PET-OMAD-S (machine-learned potential) predicts that CsCl-type CsI [Pm-3m, no. 221] (at 2 GPa) has a volume of 40 Å³/atom. As measured, CsI (Pm-3m) at ambient pressure has a volume of 47.62 Å³/atom (diffraction).
DFT (PBEsol) gives BiYNa2Te3Se [Pm, no. 6] (+1% biaxial strain in the (010) plane) (remark: without LO-TO splitting) a top optical phonon of 179 cm-1.
DFT (PBEsol) gives 4H-SiC [P63mc, no. 186] (-1.5% biaxial strain in the (11-20) plane, other dimensions held) a calculated smallest direct gap of 3.243 eV. In experiments on unstrained SiC (3C, F-43m), the smallest direct gap is 6.0 eV (298 K).
DFT (PBEsol) gives GaPTe2 [R-3m, no. 166] an elastic constant C13 of 40.50 GPa, an elastic constant C33 of 74.36 GPa, an elastic constant C44 of 56.08 GPa, a Poisson's ratio (Hill average) of 0.232, a longitudinal speed of sound in a polycrystal of 3.963 km/s and a transverse speed of sound in a polycrystal of 2.341 km/s.
DFT (PBEsol) gives Nb2LuLaO8 [Cm, no. 8] (+2% biaxial strain in the (001) plane, other dimensions held) an energy relative to the unstrained cell of 9.102 meV/atom and a mean in-plane stress, positive in tension of 5.231 GPa.
revTPSS gives AgCs3Te [P63/m, no. 176] (remark: doubtful) a density of states within about 0.2 eV of the Fermi level of 0.366 states/eV per atom.
PET-OMAD-S (machine-learned potential) gives CdPb3Te4 [C2/m, no. 12] an energy of formation of -0.3 eV/atom.
DFT (r2SCAN) gives Zn4BeSeTe4 [R3m, no. 160] (remark: doubtful) a mean lattice thermal conductivity at 300 K of 11.01 W/(m K), a lattice thermal conductivity along the c axis at 300 K of 8.804 W/(m K) and a mean lattice thermal conductivity at 300 K with a single isotope of each element of 11.45 W/(m K).
optB86b-vdW gives SnAg2BeTe4 [I-4, no. 82] (remark: doubtful: it includes the strain energy of another functional's geometry) an energy of formation of -0.1 eV/atom.
PET-OMAD-S (machine-learned potential) gives CsAgTe [P4/nmm] an elastic constant C44 of 5.85 GPa, a Poisson's ratio (Hill average) of 0.292, a longitudinal speed of sound in a polycrystal of 2.281 km/s, a transverse speed of sound in a polycrystal of 1.237 km/s and an elastic Debye temperature of 127.2 K.
hybrid DFT (HSE06) gives Mg4Hg2SeTe5 [P3m1, no. 156] (+0.8% uniaxial strain along [11-20]) a calculated smallest direct gap of 0.676 eV.
v2-sregTM predicts that Sn2Ti6O [P-3m1, no. 164] has a calculated band gap of 0.0 eV.
LAK predicts that Ta [Im-3m] (+2% uniaxial strain along [001]) has a density of states within about 0.2 eV of the Fermi level of 1.274 states/eV per atom, a mean Fermi velocity of 5.760 10⁵ m/s, a Drude plasma energy (mean over directions) of 7.998 eV, a Drude plasma energy (in the basal plane) of 8.111 eV, a Drude plasma energy (along c) of 7.768 eV and a resistivity times mean free path, ρλ (mean over directions) of 4.880 10⁻¹⁶ Ω m². In the lab, unstrained Ta (Im-3m) shows a plasma energy of 6.2 eV and a plasma energy of 7.2 eV (295 K, Drude fit).
SevenNet-l3i5 (machine-learned potential) predicts that V2TiC [Cmcm, no. 63] (remark: doubtful: it relaxed to a cell whose proportions differ from the given one's by over 8%; without LO-TO splitting) has a top optical phonon of 618 cm-1.
DFT (PBEsol) predicts that NbZrN2 [P-6, no. 174] has a phonon-limited resistivity at 300 K of 80 μΩ cm.
hybrid DFT (HSE06) predicts that orthorhombic PtSi [Pnma] (+6.75% shear strain between [010] and [100]) has a calculated band gap of 0.0 eV. As measured, unstrained PtSi (B31, Pnma) has a band gap of 0 eV (a metal, no gap).
DFT (r2SCAN) predicts that ZrNi2Si2 [I4/mmm] (+1.2% biaxial strain in the (001) plane) has a lattice constant a of 3.796 Å, a lattice constant c of 9.528 Å, a density of 6.406 g/cm³, a mean distance to the nearest neighbour of 2.389 Å, a shortest distance from Zr to its first shell of neighbours of 2.925 Å and a longest distance from Zr to its first shell of neighbours of 3.046 Å. When unstrained ZrNi2Si2 (I4/mmm) is measured, a = 3.75, c = 9.68 Å (diffraction).
DFT (LDA) predicts that AlScSi [I4/mmm, no. 139] (on the lattice of ScAlGe) has a density of states within about 0.2 eV of the Fermi level of 0.421 states/eV per atom.
DFT (r2SCAN) gives GePb4C [Cm, no. 8] a density of 8.412 g/cm³, a mean distance to the nearest neighbour of 2.375 Å, a lattice constant a of 14.27 Å, a lattice constant b of 3.588 Å, a lattice constant c of 8.581 Å and a β of the conventional cell of 124.8 °.
DFT (r2SCAN) gives ScYO3 [R3c, no. 161] a mean electronic relative permittivity of 4.171, a long-wavelength refractive index (mean over directions) of 2.042 and a birefringence (extraordinary less ordinary index) of -0.062.
PET-OMat-S (machine-learned potential) predicts that TiTaNb2Si2 [Immm, no. 71] has a volume of 16 Å³/atom.
revTPSS gives Rh7Ru [Fm-3m, no. 225] a volume of 13 Å³/atom.
DFT (r2SCAN) predicts that B2NP [P-4m2] (-3% biaxial strain in the (110) plane) has a strain normal to the (110) plane of 1.286 %.
rev-vdW-DF2 predicts that Ga2Sb2SeSTe4 [P2/m, no. 10] (remark: doubtful: it includes the strain energy of another functional's geometry) has an energy of formation of -0.2 eV/atom.
hybrid DFT (HSE06) gives YGaO2S [P4mm] a calculated band gap of 3.3 eV.
DFT (LDA) gives CSi9 [Imm2, no. 44] a density of states within about 0.2 eV of the Fermi level of 0.039 states/eV per atom.
hybrid DFT (HSE06) gives CsNS3 [R3m, no. 160] (on the lattice of FrNS3) a calculated band gap of 0.9 eV.
DFT (r2SCAN) predicts that Zn2HgCd2Se5 [R3m, no. 160] (remark: doubtful) has a lattice thermal conductivity across the c axis at 300 K of 2.029 W/(m K), a lattice thermal conductivity along the c axis at 300 K of 0.771 W/(m K) and a mean lattice thermal conductivity at 300 K with a single isotope of each element of 1.635 W/(m K).
r²SCAN+SOC gives BiAlScLiO6 [R3, no. 146] (-3% uniaxial strain along [1-100]) a volume of 11 Å³/atom.
DFT (PBEsol) predicts that Ir6Zn3ZrAl2 [Immm] (remark: without LO-TO splitting) has a top optical phonon of 330 cm-1.
hybrid DFT (HSE06) predicts that GaCo2Nb2Sb [I-42d, no. 122] has a calculated band gap of 1.3 eV.
PET-MAD-S 1.6 (machine-learned potential) gives ZrScN [P-6m2, no. 187] (+0.75% biaxial strain in the (11-20) plane) a lowest optical phonon at the zone centre (negative if imaginary) of 61.26 cm⁻¹.